hexagonal AuCu (P-6m2) by DFT-r2SCAN -> atomic volume 14.9 A^3/atom [observed: AuCu (P4/mmm): volume = 14.39 Å³/atom (diffraction)]
rhombohedral PdNiO2 (R-3m), -1% biaxial strain in the (0001) plane by DFT-r2SCAN (remark: without LO-TO splitting) -> ω_max(Γ) 628 cm-1
wolframite-type ScNbO4 by DFT-PBEsol -> formation energy per atom -3.20 eV per atom
B19 TiPd (Pmma), +2.25% shear strain between [001] and [100] by DFT-r2SCAN -> density of states within about 0.2 eV of the Fermi energy 1.045 states/eV per atom, mean magnitude of the group velocity on the Fermi surface 3.226 10⁵ m/s, E_strain 0.720 meV/atom, shear component of the stress tensor 0.752 GPa
rhombohedral Ba3Sc4O9 (R-3), +1.5% biaxial strain in the (11-20) plane by DFT-r2SCAN -> computed minimum vertical band gap 4.133 eV
rhombohedral Mg3GeN3 (R-3) by DFT-HSE06 -> computed band-gap energy 3.10 eV
GeSi3 (P-6m2), -3% biaxial strain in the (0001) plane, other dimensions held by DFT (LDA) -> E_strain 28.59 meV/atom, avg. in-plane stress (+ = tension) -7.979 GPa
LiNbO3-type ZnGeO3 (R3c) by DFT-HSE06 -> computed band-gap energy 3.71 eV